Computed values

- C4 Hf2 Mo1 Si1 [P3m1, trigonal]: DFT-PBEsol cell length a 3.381 Å, unit-cell edge length c 10.91 Å
- Mo2 Se1 Te3 [P3m1, trigonal], (0001) biaxial strain, ε_∥ = +1.5%: rev-vdW-DF2 cell length a 3.528 Å, unit-cell edge length c 13.69 Å
- diindium trioxide [R3m, rhombohedral], Pb-for-In substitution (PbIn) (5-fold site), 1 out of 14: DFT-r2SCAN cell length a 3.529 Å, unit-cell edge length c 18.94 Å, average distance from the impurity site to the 5 nearest atoms 2.143 Å, change in cell volume per atom 1.457 %
- LiFeAs [P4/nmm], Zn substituting for Li, 12.5% Zn: DFT-PBE (remark: doubtful) cell length a 3.789 Å, unit-cell edge length c 6.082 Å, average distance from the impurity site to the 9 nearest atoms 2.709 Å, change in cell volume per atom -0.192 %
- C1 Si3 [P3m1, trigonal], As-for-Si substitution (AsSi) (next to 1 C), 1 out of 27: DFT-r2SCAN cell length a 3.413 Å, unit-cell edge length c 5.868 Å, ⟨d_NN⟩ at the dopant site 2.034 Å, change in cell volume per atom 0.647 %
- Si4C3Ge [Pmm2], Ga substituting for Si (next to 2 C), 1 in 16: DFT-r2SCAN cell length a 3.125 Å, cell length b 6.751 Å, unit-cell edge length c 4.697 Å, change in cell volume per atom 0.314 %
- Ga1 In1 N3 Sc1 [P3m1, trigonal]: DFT-PBEsol cell length a 3.167 Å, unit-cell edge length c 7.641 Å
- C5 Ge1 Si6 [P31m, trigonal]: DFT-PBE cell length a 5.597 Å, unit-cell edge length c 5.315 Å
- Ag2 Ba1 Sb4 Zr1 [P4mm, tetragonal], Hf-for-Zr substitution (HfZr), 1 out of 4: DFT (LDA) cell length a 4.250 Å, unit-cell edge length c 10.95 Å, average distance from the impurity site to the 12 nearest atoms 3.167 Å, change in cell volume per atom -0.133 %
- C2 Hf3 N1 [I4/mmm, tetragonal]: DFT-PBEsol cell length a 3.230 Å, unit-cell edge length c 13.71 Å, density 13.31 g cm⁻³, average nearest-neighbor distance ⟨d_NN⟩ 2.275 Å, minimum distance between any two atoms 2.265 Å
- C5 Mo1 Zr4 [R-3m, rhombohedral], Ta-for-Zr substitution (TaZr) (site 1 of 2), 1 out of 12: DFT-PBE cell length a 3.271 Å, unit-cell edge length c 39.98 Å, average distance from the impurity site to the 6 nearest atoms 2.262 Å, change in cell volume per atom -0.806 %
- nickel trialuminide [R-3m, rhombohedral]: DFT-PBE cell length a 2.862 Å, unit-cell edge length c 24.64 Å, density 3.982 g cm⁻³, average nearest-neighbor distance ⟨d_NN⟩ 2.554 Å, minimum distance between any two atoms 2.469 Å [lab value: NiAl3 (ε, Pnma): density 3.95 g/cm³]
- zinc-blende SnC [F-43m]: DFT-PBEsol cell length a 5.034 Å, density 6.806 g cm⁻³, average nearest-neighbor distance ⟨d_NN⟩ 2.180 Å, minimum interatomic distance excluding H atoms 2.180 Å
- Mg5 O7 Zn2 [P-1, triclinic]: DFT-PBE cell length a 3.024 Å, cell length b 6.751 Å, unit-cell edge length c 7.404 Å
- cadmium monoxide, (110)-oriented film, thickness ≈ 8 Å: DFT-PBEsol cell length a 3.328 Å, cell length b 4.707 Å, average nearest-neighbor distance ⟨d_NN⟩ 2.275 Å
- Ruddlesden-Popper barium orthoplumbate [I4/mmm, tetragonal]: DFT-PBEsol cell length a 4.315 Å, unit-cell edge length c 13.20 Å, density 7.378 g cm⁻³, average nearest-neighbor distance ⟨d_NN⟩ 2.266 Å, minimum distance between any two atoms 2.155 Å [lab value: a = 4.305, c = 13.273 Å, density 7.34 g/cm³ (tetragonal)]